Simulation summary

formula & space group & system & functional & remark & result & experiment \\
\hline
monoclinic ordered Hf0.5Ti0.5Ge0.5Si0.5O4 & Pm & - & BLYP & - & electron effective mass m* 1.05 m_e & - \\
orthorhombic Co2CSe(100) surface & Pmn21 & 5.6 Å film & PBE & - & mean nearest-neighbor separation 1.887 Å; film thickness t from the outermost nuclear positions 5.540 Å; shortest interatomic distance d_min 1.483 Å & - \\
LiAgF2 & I-42d & (110) surface, 7.3 Å film & PBE & - & surface energy 0.28 J/m2 & - \\
orthorhombic ordered Mg0.25Cd0.5Zn0.125Hg0.125Te & Imm2 & neutral Zn antisite on the Mg site (Zn_{Mg}) (site 1 of 2), 32-atom cell, from the pure elements & LDA & doubtful: it includes the strain energy of another functional's geometry & formation energy E_f 1.09 eV & - \\
TaMoC2 & Imm2 & - & vdW-DF2 & doubtful: it includes the strain energy of another functional's geometry & heat of formation -0.16 eV/atom & - \\
monoclinic ordered Sc2Se0.5Te2.5 & Cm & - & LDA & - & calculated VBM–CBM gap 0.33 eV & - \\
trigonal ordered InTe0.5Se0.5 & P3m1 & - & SevenNet-0+D3(BJ) (machine-learned potential) & - & c44 2.53 GPa; Voigt-Reuss-Hill Poisson ratio ν_VRH 0.380 & - \\
tetragonal GaLi2PTe & P4/mmm & Se replacing P (Se_{P}), 1 in 5 & MACE-MPA-0 (machine-learned potential) & - & ΔE_sub -1.15 eV & - \\
zinc-blende InSb & F-43m & - & r2SCAN & - & V/N 35.3 Å³ per atom & volume 34.12 Å³/atom (diffraction) \\
rhombohedral InBNSb & R3m & C replacing N (C_{N}), 1 in 7 & PBE & - & D(E) averaged from about 0.4 eV below to about 0.4 eV above EF 0.115 states/eV per atom & - \\
orthorhombic ordered Zn0.5Cd0.5S0.25Se0.25Te0.5 & Pmm2 & - & MACE-MPA-0 (machine-learned potential) & - & bulk modulus B 44 GPa & - \\
Ge2BiSbTe5 & Cm & (010) surface, 9.3 Å film & PBE & - & ionization potential 4.61 eV & - \\
LaSc2S3 & Immm & - & PBEsol & - & ρ_calc 4.581 g/cm^3; mean nearest-neighbor separation 2.611 Å; lattice parameter along the a axis 3.754 Å; b 5.472 Å; c lattice constant 11.47 Å; mean bond length at the La site for 6-fold coordination 2.810 Å & - \\
Ti4Ge2Ni3Si3 & C2 & - & BLYP & doubtful: it includes the strain energy of another functional's geometry & heat of formation -0.15 eV/atom & - \\
In3Ga2Al3P8 & Cm & - & PBEsol+D3(BJ) & doubtful: it includes the strain energy of another functional's geometry & heat of formation -0.32 eV/atom & - \\
CoAuTl2Al2 & R-3m & - & PBE & - & D(E) averaged from about 0.2 eV below to about 0.2 eV above EF 0.567 states/eV per atom & - \\
triclinic PtPdTe4O10 & P-1 & 2D sheet, 2 layers & HSE06 & - & calculated minimum direct band gap 1.983 eV & - \\
orthorhombic CrTi2Si6(001) surface & C222 & 19.3 Å film & PBE & doubtful & mean nearest-neighbor separation 2.503 Å; film thickness t from the outermost nuclear positions 17.32 Å; shortest interatomic distance d_min 2.478 Å & - \\
orthorhombic MgNaF3 & Pnma & - & r2SCAN & - & V/N 11.0 Å³ per atom & volume 11.31 Å³/atom (diffraction) \\
CuI & P3m1 & Te substituting for I (site 3 of 6), 5.56% Te & HSE06 & - & calculated widest gap in the density of states around EF 2.409 eV; calculated gap between the highest occupied and lowest unoccupied levels 0.000 eV & undoped CuI (F-43m): band gap 2.9 eV (298 K, direct) \\
zinc-blende AlP & - & neutral vacancy on the Al sublattice (V_{Al}), 54-atom cell, P-rich & SevenNet-l3i5+D3(BJ) (machine-learned potential) & - & formation energy E_f 2.10 eV & - \\
hexagonal SiO2 & P6222 & - & MACE-MPA-0 (machine-learned potential) & - & V/N 14.0 Å³ per atom & volume 13.23 Å³/atom (diffraction) \\
orthorhombic ordered Zn0.25Cd0.75Te0.5Se0.5 & Fmm2 & - & HSE06 & doubtful: it includes the strain energy of another functional's geometry & Cd2TeSe–Zn2TeSe mixing energy (P-4m2 endmembers as reference) 4.355 meV per atom & - \\
trigonal Ti3LiS6 & P-3m1 & Pb replacing Ti (Pb_{Ti}) (site 2 of 2), 1 in 9 & r2SCAN & doubtful: it includes the strain energy of another functional's geometry & ΔE_sub 5.11 eV & - \\